According to LDA (VWN), PbSiP2 [I-42d] has a density of states within about 0.2 eV of the Fermi level of 0.027 states/eV per atom. According to hybrid DFT (HSE06), LuRu2RhB2 [Cmmm] has a density of states within about 0.2 eV of the Fermi level of 0.292 states/eV per atom. According to r2SCAN+D3(BJ), W2Ti [Cmmm, orthorhombic] has a density of states within about 0.2 eV of the Fermi level of 1.040 states/eV per atom. According to vdW-DF, In4PSb3 [P3m1] (on the lattice of In4AsSb3) has a density of states within about 0.2 eV of the Fermi level of 0.076 states/eV per atom. At the r2SCAN+rVV10 level, Hf4N [Cmmm, orthorhombic] shows a density of states within about 0.2 eV of the Fermi level of 0.386 states/eV per atom. At the DFT (LDA) level, Zr5V [C2/m, monoclinic] shows a density of states within about 0.2 eV of the Fermi level of 1.431 states/eV per atom. According to AM05, ordered Ca0.5Sr0.5F [R-3m, rhombohedral] has a density of states within about 0.2 eV of the Fermi level of 0.473 states/eV per atom and a mean Fermi velocity of 2.404 10⁵ m/s. According to HSEsol, Ba2Zn2SiAl [P-6m2, hexagonal] (in the Ba2Zn2SiSn lattice) has a density of states within about 0.2 eV of the Fermi level of 0.528 states/eV per atom. According to r2SCAN+rVV10, ZrV4Mo [F-43m] (remark: doubtful: the average over energy may be far from the value at the Fermi level itself, and can even change the other way) has a density of states within about 0.2 eV of the Fermi level of 1.387 states/eV per atom. At the r2SCAN+rVV10+SOC level, CoSn2 [Fm-3m, cubic] ((001) in-plane biaxial strain of +1%, no out-of-plane cell relaxation) shows a density of states within about 0.2 eV of the Fermi level of 0.555 states/eV per atom, a mean Fermi velocity of 5.754 10⁵ m/s, an energy relative to the unstrained cell of 2.869 meV/atom and a mean in-plane stress, positive in tension of 2.420 GPa. At the LDA (VWN) level, Au3Cu [Pm-3m] (-4.5% uniaxial strain along [111], other dimensions held) (remark: doubtful) shows a density of states within about 0.2 eV of the Fermi level of 0.282 states/eV per atom and a mean Fermi velocity of 8.864 10⁵ m/s. At the DFT (LDA) level, Zr3O [R-3c, rhombohedral] shows a density of states within about 0.2 eV of the Fermi level of 0.455 states/eV per atom. At the DFT-PBEsol level, ZrPt3B [Pm-3m, cubic] shows a density of states within about 0.2 eV of the Fermi level of 0.879 states/eV per atom. According to TM, ZrNbTi2N4 [Pmm2, orthorhombic] (in the ZrNbW2N4 lattice) has a density of states within about 0.2 eV of the Fermi level of 0.520 states/eV per atom. At the hybrid DFT (HSE06) level, CaCu [Cmcm, orthorhombic] (in the CaAu lattice) shows a density of states within about 0.2 eV of the Fermi level of 0.419 states/eV per atom and a mean Fermi velocity of 6.875 10⁵ m/s. At the OFR2 level, Sc2TiAlO [P4/mmm] shows a density of states within about 0.2 eV of the Fermi level of 0.704 states/eV per atom. At the rMS-RPBEl level, IrGa [P63/mmc] shows a density of states within about 0.2 eV of the Fermi level of 0.220 states/eV per atom and a mean Fermi velocity of 5.609 10⁵ m/s. According to vdW-DF2, SrMg5 [P6/mmm] has a density of states within about 0.2 eV of the Fermi level of 0.583 states/eV per atom. Measurements on unstrained Fe3Si (Fm-3m) find an ordered moment of 2.2 μB (for Fe). According to DFT (r2SCAN), gupeiite (Fe3Si) (ε_[001] = -0.8%, uniaxial) has a density of states within about 0.2 eV of the Fermi level of 0.721 states/eV per atom, a mean Fermi velocity of 4.058 10⁵ m/s, a spin polarisation near the Fermi level of -43.16 %, a largest spin moment on one atom of 2.659 μB, an energy relative to the unstrained cell of 0.041 meV/atom and a uniaxial stress, positive in tension of -0.240 GPa. At the DFT (r2SCAN) level, ordered Mg0.25Hg0.75O [I4/mmm, tetragonal] shows a density of states within about 0.2 eV of the Fermi level of 0.079 states/eV per atom. According to DFT (LDA), ordered In0.5Al0.25Ga0.25Se [I-42m, tetragonal] has a density of states within about 0.2 eV of the Fermi level of 0.061 states/eV per atom. At the DFT-PBEsol level, B4N2PAs [P3m1, trigonal] (under +0.75% shear between [11-20] and [0001]) shows a density of states within about 0.2 eV of the Fermi level of 0.086 states/eV per atom, an energy relative to the unstrained cell of 0.232 meV/atom and a shear stress of 1.087 GPa. According to DFT (r2SCAN), NaCl-type InSe (ε_[001] = +3%, uniaxial) has a density of states within about 0.2 eV of the Fermi level of 0.410 states/eV per atom, a mean Fermi velocity of 9.416 10⁵ m/s, an energy relative to the unstrained cell of 1.014 meV/atom and a uniaxial stress, positive in tension of 0.586 GPa. At the DFT (LDA) level, Co3PtSi4 [R3] shows a density of states within about 0.2 eV of the Fermi level of 0.428 states/eV per atom. According to optB88-vdW, PdSnBi2 [Cmmm] has a density of states within about 0.2 eV of the Fermi level of 0.610 states/eV per atom. At the LDA (VWN) level, Mg2NiAu3 [R-3m] shows a density of states within about 0.2 eV of the Fermi level of 0.485 states/eV per atom. At the DFT (r2SCAN) level, HfNb2Mo3 [Amm2, orthorhombic] (in the TiNb2Mo3 lattice) shows a density of states within about 0.2 eV of the Fermi level of 0.839 states/eV per atom, a Drude plasma energy (mean over directions) of 6.896 eV and a resistivity times mean free path, ρλ (mean over directions) of 6.774 10⁻¹⁶ Ω m². According to HSEsol, Ca2AgCd [P4/mmm, tetragonal] has a density of states within about 0.2 eV of the Fermi level of 0.604 states/eV per atom. According to WC, NbSi4C5 [I-4m2, tetragonal] has a density of states within about 0.2 eV of the Fermi level of 0.290 states/eV per atom. At the DFT (LDA) level, TiAuAg2 [I4/mmm] (on the lattice of ScAuAg2) shows a density of states within about 0.2 eV of the Fermi level of 0.980 states/eV per atom, a mean Fermi velocity of 2.384 10⁵ m/s, a spin polarisation near the Fermi level of 25.40 % and a largest spin moment on one atom of 0.556 μB. According to r2SCAN+rVV10, HfZrCoNi [Amm2, orthorhombic] ((001) in-plane biaxial strain of +2%, no out-of-plane cell relaxation) has a density of states within about 0.2 eV of the Fermi level of 0.818 states/eV per atom, a mean Fermi velocity of 2.951 10⁵ m/s, an energy relative to the unstrained cell of 12.59 meV/atom and a mean in-plane stress, positive in tension of 6.031 GPa. At the WC level, ordered Ru2Ge0.5Si0.5 [P4/mmm, tetragonal] (in the Pt4GeSi lattice) shows a density of states within about 0.2 eV of the Fermi level of 1.472 states/eV per atom.